Lattice constant a: calculated and measured

PtZr (Pm-3m). Calculations give 3.342 Å with r²SCAN, 3.311 Å with GGA-PBEsol and 3.351 Å with GGA-PBE. In the lab it is 3.31 Å.

cubic Laves phase YAl2. Calculations give 7.736 Å with DFT-LDA, 7.874 Å with GGA-PBE, 7.808 Å with GGA-PBEsol, 7.86 Å with HSE and 7.855 Å with PBE0. In the lab it is 7.86 Å (MgCu2 type (C15)).

BaCo2P2O8 (P-3). Calculations give 5.344 Å with HSE. In the lab it is 5.223 Å (diffraction).

Ti2ReB2 (P4/mbm). Calculations give 5.927 Å with r²SCAN and 5.899 Å with GGA-PBEsol. Measurements give 5.898 Å (diffraction).